Calculated properties

CaPdAlSi2 (I-4m2, no. 119) by BEEF-vdW → energy of formation -0.6 eV per atom
K2HfCl4Br2 (I4/m) by AM05 → computed smallest direct gap 3.773 eV
MnFe2Co (I4/mmm, no. 139) by MEAM (force field) (remark: without LO-TO splitting) → top optical phonon 256 cm⁻¹
B3As2Sb (Imm2, no. 44), -1.5% [010] uniaxial strain by LDA → volume 15 Å³ per atom
ScCoFeGe2 (I-4m2, no. 119), ε_biax = -2.25% in the (001) plane, all other strains zero by MACE-MPA-0 (machine-learned potential) (remark: without LO-TO splitting) → top optical phonon 296 cm⁻¹
Rb5AuI4 (I4/mmm, no. 139) by PBEsol → elastic constant C13 2.80 GPa, elastic constant C33 27.15 GPa, elastic constant C44 2.70 GPa, Poisson's ratio (Hill average) 0.295, longitudinal speed of sound in a polycrystal 2.123 km/s, transverse speed of sound in a polycrystal 1.145 km/s
LiBaZnF6 (P312) by PBEsol (remark: doubtful: a missing or small moment may come from starting with too little spin, or none) → density of states within about 0.2 eV of the Fermi level 1.009 states/eV per atom
Ga2AlBAs4 (P-42m, no. 111) by MS2 → computed smallest direct gap 1.332 eV
Cd4SSe2Te (R3m) by LDA → volume 22 Å³ per atom
Mg2AuAlTe4 (I-42m, no. 121) by PET-OMAD-S (machine-learned potential) → shear modulus (Hill average) 13.70 GPa, Young's modulus (Hill average) 37.18 GPa, elastic constant C11 54.74 GPa, elastic constant C12 38.10 GPa, elastic constant C13 37.48 GPa, elastic constant C33 55.11 GPa
MgCdSe2 (P-4m2, no. 115), in the unit cell of MgCdS2 by HSE06 → computed band gap 3.0 eV
LaCu2Al (R-3m) by HSE06 → density of states within about 0.2 eV of the Fermi level 0.504 states/eV per atom, mean Fermi velocity 5.067 10⁵ m/s, shear modulus (Hill average) 29.85 GPa, Young's modulus (Hill average) 78.40 GPa, elastic constant C11 140.1 GPa, elastic constant C12 48.32 GPa
SbTe2 (C2/m, no. 12) by r²SCAN+D3(BJ)-ATM+SOC (remark: doubtful: it includes the strain energy of another functional's geometry) → energy of formation -0.1 eV per atom
YZnNS (R-3m) by rVV10 → lowest optical phonon at the zone centre (negative if imaginary) 49.60 cm⁻¹
SrHgIn2Ge (I4mm, no. 107), biaxial ε_∥ = -1.6%, (110) plane by mBEEF → computed band gap 0.0 eV
MnPtNi4 (Cmmm, no. 65), +1.5% [100] uniaxial strain, lateral dimensions fixed by SevenNet-l3i5 (machine-learned potential) → lowest optical phonon at the zone centre (negative if imaginary) 115.6 cm⁻¹
BaRuIrAs2 (I-4m2) by PBEsol → elastic constant C33 105.0 GPa, elastic constant C44 30.70 GPa, Drude plasma energy (mean over directions) 3.380 eV, Drude plasma energy (in the basal plane) 3.642 eV, Drude plasma energy (along c) 2.783 eV, resistivity times mean free path, ρλ (mean over directions) 19.54 10⁻¹⁶ Ω m²
MgAl3 (I4/mmm), on the lattice of VAl3 by HSE06 → computed band gap 0.0 eV
Nb4N2SnS (P-6m2, no. 187) by PBEsol → bulk modulus 185 GPa
NbZr4Zn3 (P4/mmm, no. 123) by LDA → density of states within about 0.2 eV of the Fermi level 0.754 states/eV per atom
BaPt2In2 (I4/mmm, no. 139), external pressure of 3 GPa by r²SCAN+SOC → volume 23 Å³ per atom
SrH4O2Cl2 (C2/m) by PBEsol → highest zone-centre vibration of the computed cell 3416 cm⁻¹
Ca2HgF6 (Immm, no. 71), biaxial ε_∥ = -2.4%, (001) plane by r2SCAN → static permittivity 8
Y2RhNi (P4/mmm, no. 123) by PBEsol → density 7.425 g/cm³, mean distance to the nearest neighbour 2.906 Å, lattice constant a 3.345 Å, lattice constant c 6.782 Å, mean distance from the Y site to its 8 nearest neighbours 2.911 Å
CdGe3I8 (R-3m, no. 166) by rVV10 → bulk modulus 19 GPa
Zn3HgSSeTe2 (Cm) by r2SCAN → hole mass (harmonic mean over directions) 0.191 m_e, highest zone-centre vibration of the computed cell 286.3 cm⁻¹, energy of mixing from Hg4SSeTe2 and Zn4SSeTe2 in the I-42m structure 5.095 meV/atom
La3Pt6Cu2Au (C2/m, no. 12) by PBEsol → energy of formation -0.6 eV per atom
K2AuBrCl3 (Amm2, no. 38) by PBEsol → shear modulus (Hill average) 7.32 GPa, Young's modulus (Hill average) 18.58 GPa, highest zone-centre vibration of the computed cell 266.7 cm⁻¹, energy of mixing from K2AuBr4 and K2AuCl4 in the P4/mmm structure 0.120 meV/atom, Poisson's ratio (Hill average) 0.270, longitudinal speed of sound in a polycrystal 2.516 km/s
SrMgAgSn2 (I-4m2, no. 119), +1.5% [001] uniaxial strain by HSE06 → volume 27 Å³ per atom
PtRuCuAl (P42/mmc, no. 131), in the unit cell of PtAgCuAl by PBEsol → resistivity from phonons at 300 K (in the basal plane) 49.34 μΩ cm, resistivity from phonons at 300 K (along c) 54.37 μΩ cm, electron-phonon coupling constant λ 0.671, electrons' mean free path at 300 K 1.896 nm
CsSnGaF6 (P1, no. 1), -1.2% [001] uniaxial strain by SG4 → energy relative to the unstrained cell 0.364 meV/atom, uniaxial stress, positive in tension -0.166 GPa
LiBeP (R-3m, no. 166) by PET-OMAD-S+D3(BJ) (machine-learned potential) → volume 13 Å³ per atom [expt.: LiBeP (P4/nmm): volume 13.15 Å³/atom (diffraction)]